DFT results

formula & space group & case & method & remark & result & observed \\
\hline
CuInSb & I4mm, no. 107 & - & r2SCAN & - & ΔEf 0.20 eV per atom & - \\
Ne & Fm-3m & - & LDA+SOC & doubtful: the result may owe much to the strain of another method's geometry & theoretical lowest direct band-gap energy E_dir 11.54 eV & Ne (Fm-3m): band gap = 21.58 eV (at an unstated temperature, by optical transmission, on a film) \\
TaFe6Al & P4/mmm, no. 123 & - & PBEsol+DMFT & - & largest screened d-shell local moment in the paramagnetic phase 1.484 μ_B; max. d-shell μ_inst 2.153 μ_B & - \\
Cs2NaZnF6 & Fm-3m, no. 225 & - & r2SCAN & - & volume per atom 16.5 Å³ per atom & - \\
BaSrIrZn6 & P3m1 & - & r2SCAN & without LO-TO splitting & maximum zone-center phonon frequency (no LO-TO splitting) 176 cm-1 & - \\
Zn2Hf7O16 & R-3, no. 148 & - & SevenNet-0 (machine-learned potential) & - & shear modulus (VRH average) 68.51 GPa; Young's modulus (Voigt–Reuss–Hill average) 182.7 GPa; C11 263.7 GPa; C12 148.4 GPa; C13 131.4 GPa; C33 290.3 GPa & - \\
ScInTa2O8 & P2 & - & SevenNet-l3i5 (machine-learned potential) & - & shear modulus (VRH average) 64.96 GPa; Young's modulus (Voigt–Reuss–Hill average) 172.5 GPa; polycrystalline Poisson's ratio ν (Hill average) 0.328; longitudinal sound velocity vl (polycrystalline) 5.879 km/s; transverse acoustic velocity vT in polycrystalline form 2.977 km/s; Debye temperature from elastic wave velocities 430.8 K & - \\
CSi5 & R32, no. 155 & - & SevenNet-0 (machine-learned potential) & - & ΔEf 0.24 eV per atom & - \\
GaAl5P6 & P31m, no. 157 & - & HSE06@PBE & - & theoretical lowest direct band-gap energy E_dir 2.932 eV & - \\
WVO4 & I41md, no. 109 & - & LDA & - & electronic density of states near the Fermi level (within about 0.4 eV) 0.414 states/eV per atom & - \\
Na2SnBr4 & Cmmm, no. 65 & - & PBEsol & - & volume per atom 30.5 Å³ per atom & - \\
ordered Hf0.5Zr0.25Ti0.25Se2 & P2, no. 3 & +1.6% biaxial strain in the (100) plane & rev-vdW-DF2 & - & ΔE vs. the undeformed cell 4.513 meV atom⁻¹; average of the two in-plane principal stresses (tension taken as positive) 1.962 GPa & - \\
Na3Tl3Ga2N6 & P-6, no. 174 & on the lattice of Na3In3Ga2N6 & HSE06 & - & theoretical band gap Eg 0.00 eV & - \\
CoRu5Sn6 & C2/m, no. 12 & +2.4% biaxial strain in the (001) plane, other dimensions held & PBEsol & - & net magnetic moment μ 0.26 μ_B/atom & - \\
Cu3PSSe3 & Cm, no. 8 & - & HSE06 & - & theoretical band gap Eg 1.52 eV & - \\
Hf5Zn4Al & P4/mmm & - & HSE06 & - & C33 130.3 GPa; C44 85.27 GPa; polycrystalline Poisson's ratio ν (Hill average) 0.338; longitudinal sound velocity vl (polycrystalline) 4.022 km/s; transverse acoustic velocity vT in polycrystalline form 1.992 km/s; Debye temperature from elastic wave velocities 253.3 K & - \\